DFT results

| compound | space group | case | theory | remark | result | measured |
|---|---|---|---|---|---|---|
| La-Fe-Al compound La2FeAl3 | R-3m | - | PET-OMat-S (machine-learned potential) | - | shear modulus (VRH average) 38.58 GPa; polycrystalline Young's modulus (Hill) 98.03 GPa; elastic constant C11 119.3 GPa; elastic constant C12 45.41 GPa; elastic constant C13 47.67 GPa; elastic constant C33 120.8 GPa | - |
| Ta2NbSi6 (tantalum niobium silicide) | C222 | - | PBEsol | - | unit-cell parameter a 4.765 angstrom; length of lattice vector b 8.257 angstrom; lattice parameter c 6.559 angstrom; density ρ 8.021 g cm⁻³; nearest-neighbor distance averaged over all atoms 2.566 angstrom | - |
| STaTe | F-43m | - | AM05 | doubtful | density of electronic states g(E) within roughly 0.4 eV on either side of the Fermi level 0.624 states/eV per atom | - |
| spinel MgO4Rh2 | - | biaxial ε_∥ = +1%, (111) plane | PBEsol | doubtful | hole conductivity effective mass (directional harmonic mean) 2.909 mₑ | - |
| Cd4SeTe3 | P3m1 | - | PBE | - | atomic volume 34.6 Å³ per atom | - |
| LaYAl2O6 (lanthanum yttrium aluminum oxide) | I-42m | +1.6% uniaxial strain parallel to [100] | PBEsol | - | lattice parameter c 7.509 angstrom; density ρ 5.951 g cm⁻³; nearest-neighbor distance averaged over all atoms 1.994 angstrom; shortest Y nearest-neighbour distance 2.329 angstrom; maximum distance from Y to its first-shell neighbors 2.673 angstrom; strain averaged over the two transverse directions -0.343 % | - |
| BrNa2PRb2 | P4mm | - | PBE | doubtful: the gap is so narrow that the bands may be inverted | effective mass of electrons 0.11 mₑ | - |
| Ru (elemental ruthenium) | Fm-3m | - | r2SCAN | - | elastic constant C44 270.8 GPa; Poisson's ratio (Hill) 0.244; polycrystalline longitudinal sound velocity 6.996 km s⁻¹; isotropic aggregate V_S 4.069 km s⁻¹; elastic Debye temperature θ_D 563.7 K | Ru (P63/mmc): longitudinal speed of sound = 6.534 km/s (298 K), Debye temperature = 555 K (compiled low-temperature limit); Ru (hcp, P63/mmc): Poisson's ratio = 0.25 (298 K, annealed), transverse speed of sound = 3740 m/s |
| FePdPt2 | P4/mmm | - | PET-OMat-S (machine-learned potential) | not the ground state | lowest Γ-point phonon frequency excluding acoustic modes (imaginary reported as negative) 100.7 1/cm | - |
| Zn4Te3S | P-43m | -0.8% biaxial strain in the (001) plane | PBEsol | doubtful | ε_s 11.4 | - |
| TiIrO4 (titanium iridium oxide) | Cmmm | - | RPBE | doubtful: it includes the strain energy of another functional's geometry | formation energy per atom -1.68 eV/atom | - |
| CdZnSn2O6 (cadmium zinc tin oxide) | R3 | R3 configuration, 23% heteroatomic pairs | PBE | - | density ρ 6.534 g cm⁻³; nearest-neighbor distance averaged over all atoms 2.047 angstrom; unit-cell parameter a 5.498 angstrom; lattice parameter c 29.77 angstrom | - |
| ZrO2 | Pbcn | - | MACE-MPA-0 (machine-learned potential) | - | lowest Γ-point phonon frequency excluding acoustic modes (imaginary reported as negative) 118.0 1/cm | - |
| Sn2Ge3Si3 | Cm | - | PW91 | - | atomic volume 25.3 Å³ per atom | - |
| La-Ir compound LaIr3 | R-3m | under 16 GPa | LDA | - | density of electronic states g(E) within roughly 0.4 eV on either side of the Fermi level 0.856 states/eV per atom | - |
| θ-aluminium oxide | C2/m | biaxial ε_∥ = -4.5%, (001) plane | PBEsol | - | atomic volume 8.9 Å³ per atom | unstrained Al2O3 (C2/m): volume = 9.37 Å³/atom (diffraction) |
| Br3Cd2Cl3Cs2 | P-6m2 | +3% biaxial strain parallel to (10-10), zero out-of-plane strain | LDA | - | computed minimum direct energy gap 2.847 eV | - |
| LaLuAl2O6 | I-42m | - | PBE0@PBE | - | computed E_g 6.29 eV | - |
| Ti2HgN2 (titanium mercury nitride) | P4mm | - | AM05 | - | atomic volume 15.6 Å³ per atom | - |
| CoIrNi2Si8 (cobalt iridium nickel silicide) | R-3m | +2% uniaxial strain parallel to [0001] | PET-OMAD-S (machine-learned potential) | - | atomic volume 13.5 Å³ per atom | - |
| La-In compound LaIn3 | Pm-3m | - | PBEsol | - | formation energy per atom -0.53 eV/atom | formation enthalpy = -49.94 kcal/mol (AuCu3 type, 298 K, DTA) |
| CdI2-type hafnium(IV) selenide | - | +0.8% uniaxial strain parallel to [11-20] | PBE+D3(BJ) | - | lowest Γ-point phonon frequency excluding acoustic modes (imaginary reported as negative) 97.10 1/cm; relative permittivity ε_r (electronic contribution, averaged over directions) 12.47 | unstrained HfSe2 (P-3m1): electronic permittivity = 8.05 (in the basal plane, infrared reflectivity) |
| BaSrZr2O6 (barium strontium zirconium oxide) | R3m | - | HSEsol | - | computed minimum direct energy gap 4.794 eV | - |
| o-hafnium dioxide | Pca21 | biaxial ε_∥ = +2%, (001) plane | PBEsol | - | lowest Γ-point phonon frequency excluding acoustic modes (imaginary reported as negative) 113.8 1/cm; relative permittivity ε_r (electronic contribution, averaged over directions) 5.073; n_avg (long-wavelength limit, mean over directions) 2.252 | unstrained HfO2 (phase not stated): electronic permittivity = 4 (refractive index squared), refractive index = 2.122 (at 589 nm) |
| As2In3N | P3m1 | - | PET-MAD-S 1.6 (machine-learned potential) | - | formation energy per atom -0.08 eV/atom | - |
| CdMgO2 | P4/nmm | - | rev-vdW-DF2 | - | atomic volume 13.5 Å³ per atom | - |
| ordered GaP0.5As0.5 | P3m1 | - | PBE0@PBE | - | computed minimum direct energy gap 2.297 eV | GaP0.5As0.5 (alloy, F-43m): smallest direct gap = 2.04 eV (polycrystal, 1e+17 carriers per cm³, 300 K, electroreflectance) |
| Cl2H4MgO2 | C2/m | - | AM05 | - | atomic volume 13.4 Å³ per atom | volume = 12.65 Å³/atom (298 K, diffraction) |
| Ba2LaTaO6 (barium lanthanum tantalum oxide) | C2/m | - | r²SCAN+rVV10 | doubtful: it includes the strain energy of another functional's geometry | formation energy per atom -3.48 eV/atom | - |
| B1 lithium bromide | - | - | PBE | - | computed E_g 5.04 eV | band gap = 7.6 eV |
| TaWMoS6 (tantalum tungsten molybdenum sulfide) | - | free-standing 2D crystal, isotropic in-plane strain of +2.4% | PET-OMAD-S (machine-learned potential) | - | ΔE vs. the undeformed cell 16.13 meV per atom; mean normal membrane stress (tension positive) 3.508 N/m | - |
| TiCoSi (titanium cobalt silicide) | P-62m | +0.75% uniaxial strain parallel to [0001] | optB88-vdW | - | density of electronic states g(E) within roughly 0.2 eV on either side of the Fermi level 0.710 states/eV per atom | - |